First-principles data

| formula | theory | average linear thermal expansivity at room temperature [ppm/K] | Gruneisen constant at room temperature | thermal pressure coefficient at room temperature [MPa/K] | zero-point volume expansion [% of volume] | equilibrium volume at room temperature [Å^3/atom] | ρ(300 K) [g cm⁻³] | measured |
|---|---|---|---|---|---|---|---|---|
| alpha-MoO₃ | r2SCAN+rVV10 | 15.9 | 0.75 | 1.8 | 0.66 | 12.57 | 4.75 | volume 12.69 Å³/atom (diffraction), density 4.69 g/cm³ (orthorhombic) |